Within DFT (PBEsol), Pb$_3$S$_2$Se (I4/mmm) (biaxial ε$_∥$ = -1%, (001) plane) (remark: doubtful: the gap is so narrow that the bands may be crossed or inverted) is found to have a theoretical bandgap energy of 0.1 eV.
Within HSE06 hybrid DFT, PbHfO$_3$ (P4mm) is found to have a theoretical bandgap energy of 3.3 eV. When PbHfO3 (perovskite, Pbam) is measured, the band gap is 3.4 eV (optical measurement).
Within HSE06 hybrid DFT, PtPdSe$_2$S$_2$ (P2$_1$) ([100] axis strained uniaxially by +3%) is found to have a theoretical bandgap energy of 0.8 eV.
Within r2SCAN meta-GGA, MnP-type CrP (biaxial ε$_∥$ = -4.5%, (100) plane) is found to have a theoretical bandgap energy of 0.0 eV.
Within GW (G0W0 from PBEsol), HfSiO$_4$ (Cmmm) is found to have a theoretical bandgap energy of 3.8 eV. Experiment gives HfSiO4 (amorphous) a band gap of 6.0 eV.
In2Al2PBi3 (Pmm2) (+0.75% shear strain between [001] and [100]) was studied in DFT (PBE), where its theoretical bandgap energy equals 0.0 eV.
CdS (P6$_3$/mmc) (biaxial ε$_∥$ = +1%, (11$\bar{2}$0) plane) was studied in HSE06@PBE, where its theoretical bandgap energy equals 1.3 eV. Measurements on unstrained CdS (greenockite, P63mc) find a band gap of 2.4 eV.
MgZrH6 (R-3m) was studied in r2SCAN meta-GGA, where its theoretical bandgap energy equals 0.0 eV.
monoclinic Ba$_2$BiTaO$_6$ ((001)-plane biaxial strain: +1%, cell clamped out of plane) was studied in PBE0@PBE, where its theoretical bandgap energy equals 4.4 eV. As measured, Ba2BiTaO6 (R-3) has a band gap of 3.2 eV (film, 40 nm, optical absorption).
CdSb (Pmmm) was studied in DFT (PBE), where its theoretical bandgap energy equals 0.0 eV. Experimentally, CdSb (Pbca) has a band gap of 0.45 eV (300 K, quoted from Ermanis and Miller).
Within r2SCAN meta-GGA, LaRuSi (P4/nmm) (-4.5% biaxial strain in the (001) plane) is found to have a theoretical bandgap energy of 0.0 eV.
Within DFT (PBEsol), CoPd$_3$Ni$_2$ (Amm2) (biaxial ε$_∥$ = +2%, (001) plane) is found to have a theoretical bandgap energy of 0.0 eV.
Within SCAN, Ta$_2$WMoSi$_8$ (Cmm2) is found to have a theoretical bandgap energy of 0.0 eV.
Within PW91+SOC, purple plague (AuAl$_2$) is found to have a theoretical bandgap energy of 0.0 eV. Experimentally, AuAl2 (Fm-3m) has a band gap of 0 eV (a metal, no gap).
Within PBEsol+SOC, RhPb (P6$_3$/mmc) is found to have a theoretical bandgap energy of 0.0 eV.
LiBiMoO6 (Imma) was studied in r2SCAN+rVV10, where its theoretical bandgap energy equals 1.9 eV.
ordered Mg$_{0.4}$Zn$_{0.6}$O (Imm2) (biaxial ε$_∥$ = -1%, (001) plane) was studied in DFT (PBEsol), where its theoretical bandgap energy equals 1.3 eV. When Mg0.4Zn0.6O (alloy, wurtzite, P63mc) is measured, the optical gap is 4.35 eV (film, 298 K, approximate, excitonic absorption edge, barrier layers, optical transmittance).
spinel CuCr$_2$S$_4$ (under an applied pressure of 1.5 GPa) was studied in HSE06 hybrid DFT, where its theoretical bandgap energy equals 0.0 eV. When CuCr2S4 (spinel, Fd-3m) at ambient pressure is measured, the band gap is 0 eV (metallic, no gap).
Within DFT (PBE), SnSi5C6 (P3m1) is found to have a theoretical bandgap energy of 0.7 eV.
ordered Si$_{1.25}$Ge$_{1.75}$N$_4$ (P1) was studied in HSE06@PBE, where its theoretical bandgap energy equals 4.8 eV.
Within AM05, Ga$_6$P$_2$AsSb$_3$ (Pm) (biaxial ε$_∥$ = -1.6%, (001) plane) is found to have a theoretical bandgap energy of 0.0 eV.
Within r2SCAN meta-GGA, TiSiC$_2$ (P6$_3$mc) is found to have a theoretical bandgap energy of 1.3 eV.
ZnTe was studied in rev-vdW-DF2, where its theoretical bandgap energy equals 1.0 eV. In experiments on it, the band gap is 2.26 eV.
Within GW (G0W0 from PBE), cubic SrF$_2$ is found to have a theoretical bandgap energy of 9.9 eV.
Within GW (G0W0 from PBE), fluorite-type SrCl2 (Fm-3m) (+1.5% shear strain between [110] and [001]) is found to have a theoretical bandgap energy of 7.5 eV. Measurements on unstrained SrCl2 (Fm-3m) find a band gap of 7.5 eV.
InAl3P4 (Pm) (at 1 GPa) was studied in PBEsol+D3(BJ), where its theoretical bandgap energy equals 1.4 eV.
MgLu$_2$O$_4$ (I4/mmm) (under an applied pressure of 1.5 GPa) was studied in AM05, where its theoretical bandgap energy equals 3.5 eV.
Within r2SCAN+D4, CdHgSe2 (P3m1) (+1% biaxial strain in the (0001) plane, other dimensions held) (remark: doubtful: the gap is so narrow that the bands may be crossed or inverted) is found to have a theoretical bandgap energy of 0.1 eV.
Cd$_3$PSb (Pmm2) (biaxial ε$_∥$ = +0.5%, (001) plane) was studied in DFT (PBEsol), where its theoretical bandgap energy equals 0.0 eV.
Within revPBE, ordered Hf$_{0.25}$Ti$_{0.75}$O$_2$ (P2) ([001] axis strained uniaxially by -2%) is found to have a theoretical bandgap energy of 2.9 eV.
Within DFT-LDA, ordered MoS$_{0.5}$Se$_{1.5}$ (P$\bar{3}$m1) ((0001)-plane biaxial strain: +1.6%, cell clamped out of plane) is found to have a theoretical bandgap energy of 0.4 eV.
Within DFT-LDA, PbSnO$_3$ (Pm$\bar{3}$m) (at the lattice parameters of PbTiO$_3$) is found to have a theoretical bandgap energy of 2.7 eV. When unstrained PbSnO3 (Fd-3m) is measured, the band gap is 2.8 eV (powder, UV-vis diffuse reflectance).